Computed values

## GeNi$_2$Si (Pmn2$_1$, No. 31), (100) facet, 8.5 Å film
DFT-PBE results
density of states within about 0.2 eV of the Fermi level: 0.473 states/eV per atom

## AsNbSi (P4/nmm, No. 129), bismuth dopant on an arsenic site, 1 in 8
SCAN results
density of states within about 0.4 eV of the Fermi level: 0.232 states/eV per atom

## Mo$_3$N$_4$Ta$_3$ (P4mm, No. 99), oxygen dopant on a nitrogen site (site 4 of 4), 25% O
DFT-PBE results
density of states within about 0.4 eV of the Fermi level: 0.346 states/eV per atom

## BN (P$\bar{6}$m2, No. 187), atomically thin sheet, 1 layer
DFT-r2SCAN results
ionization energy: 6.05 eV

## Al$_3$Co$_3$Ti$_2$ (P$\bar{4}$m2, No. 115), neutral titanium-site vacancy (next to 8 Al and 4 Co), 32-atom cell, from the pure elements
DFT-PBE results
defect formation energy: 1.17 eV

## AsCs$_2$PZr (Immm, No. 71), (010) facet, 5.3 Å film
DFT-PBE results
work function: 2.90 eV

## C$_3$GeSi$_2$ (P3m1, No. 156), neutral carbon-site vacancy (next to 1 Ge and 3 Si), 24-atom cell
PBE0@PBE results
remark: doubtful
computed widest gap near the Fermi level: 1.076 eV

## Hf$_4$IrSi$_8$Ti$_3$ (Pm, No. 6), neutral silicon-site vacancy (site 6 of 8), 32-atom cell, from the pure elements
PET-OMat-S (machine-learned potential) results
defect formation energy: 1.48 eV

## S$_4$Se$_2$Sn$_3$ (C2/m, No. 12), atomically thin sheet, 1 layer
PBE+D3(BJ) results
electron affinity: 5.17 eV

## Se$_2$Te$_3$Zn$_5$ (Cm, No. 8)
DFT-PBEsol results
lattice constant a: 7.235 Å
lattice constant b: 4.177 Å
lattice constant c: 17.18 Å

## beta-NaS, (11$\bar{2}$0) facet, 6.7 Å film
DFT-PBEsol results
ionization energy: 4.09 eV

## AgBa$_2$Sb (Fm$\bar{3}$m, No. 225), (110) facet, 11.6 Å film
DFT-PBE results
remark: doubtful: it includes the strain energy of another functional's geometry
surface energy: 0.40 J/m2

## HfTe$_2$ (P$\bar{3}$m1, No. 164)
PBE+D3(BJ) results
lattice constant a: 3.882 Å
lattice constant c: 6.572 Å
measured: a = 3.951, c = 6.659 Å (CdI2 type)

## INa (R$\bar{3}$m, No. 166)
HSE06@PBE results
computed band gap: 4.65 eV
measured: INa (Fm-3m): band gap 5.8 eV

## CdZn4S4Te (R3m), Ga substituting for Zn (site 3 of 4), 25% Ga
DFT-PBE results
lattice constant a: 4.094 Å
lattice constant c: 49.31 Å
mean distance from the doped site to its 4 nearest neighbours: 2.434 Å
change in volume per atom: 4.081 %

## CoNiSi$_4$ (P4/mmm, No. 123), (101) facet, 9.2 Å film
DFT-PBEsol results
work function: 5.07 eV

## layered LiMoO$_2$ (R$\bar{3}$m, No. 166), (11$\bar{2}$0) facet, 6.9 Å film
DFT-PBEsol results
remark: doubtful
density of states within about 0.2 eV of the Fermi level: 0.166 states/eV per atom

## wurtzite ZnSe (P63mc), (10-10) surface, 10.4 Å film
HSE06@PBE results
ionization energy: 6.31 eV
measured: ZnSe (F-43m): ionisation energy 6.7 eV (approximate)

## chalcopyrite-type P$_2$SiZn, (110) facet, 17.2 Å film
PW91 results
remark: doubtful: it includes the strain energy of another functional's geometry
surface energy: 0.83 J/m2

## PdPtS$_4$Se$_8$Ta$_4$, atomically thin sheet
DFT-PBE results
mean distance to the nearest neighbour: 2.488 Å
height between the outermost atoms: 3.788 Å
lattice constant a: 6.710 Å
lattice constant b: 9.541 Å
mean distance from Pd to its 4 nearest neighbours: 2.448 Å
mean distance from Pt to its 4 nearest neighbours: 2.445 Å

## Mg2TeSe (P-4m2), I substituting for Te, 1 in 8
DFT (LDA) results
remark: doubtful: it includes the strain energy of another functional's geometry
substitution energy: 0.58 eV

## MoSi$_4$W (P2$_1$/m, No. 11), (010) facet, 6.8 Å film
rSCAN results
remark: doubtful: it includes the strain energy of another functional's geometry
surface energy: 2.30 J/m2

## CoFe$_2$Ni$_2$ (I4/mmm, No. 139)
EAM (force field) results
bulk modulus: 150 GPa

## rock-salt CdS, (110) facet, 9.5 Å film
DFT-r2SCAN results
computed band gap: 0.00 eV
measured: bulk CdS (hexagonal (greenockite)): band gap 2.42 eV (direct)

## Pt3Pd2 (C2/m), (001) surface, 4.4 Å film
MACE-MPA-0 (machine-learned potential) results
surface energy: 1.75 J/m2

## CoRu (Cmcm, No. 63), (001) facet, 9.8 Å film
DFT-PBEsol results
mean distance to the nearest neighbour: 2.389 Å
distance between the film's outermost nuclei: 7.951 Å
shortest distance between two atoms: 2.305 Å

## PtSbY (F$\bar{4}$3m, No. 216), (110) facet, 11.5 Å film
DFT-PBEsol results
mean distance to the nearest neighbour: 2.753 Å
distance between the film's outermost nuclei: 9.487 Å
shortest distance between two atoms: 2.659 Å

## NbTa$_3$ (Fm$\bar{3}$m, No. 225), neutral tantalum-on-niobium antisite defect, 32-atom cell, Nb-rich
SevenNet-0 (machine-learned potential) results
defect formation energy: 0.05 eV

## rock-salt GeSe (Fm$\bar{3}$m, No. 225)
rev-vdW-DF2 results
computed band gap: 0.00 eV
measured: GeSe (Pnma): band gap 1.2 eV (optical)

## PdPtSSe$_3$ (P2$_1$, No. 4)
PET-OMat-S (machine-learned potential) results
remark: doubtful: it includes the strain energy of another functional's geometry
energy of formation: -0.26 eV/atom

## Co (Fm-3m), (001) surface, 19.1 Å film
DFT (LDA) results
computed band gap: 0.00 eV
measured: bulk Co (A1, Fm-3m): band gap 0 eV (metallic, no gap)

## CuPt-ordered AsGa$_2$P (R3m, No. 160), (11$\bar{2}$0) facet, 6.0 Å film
PBE+D3(BJ)+SOC results
electron affinity: 4.79 eV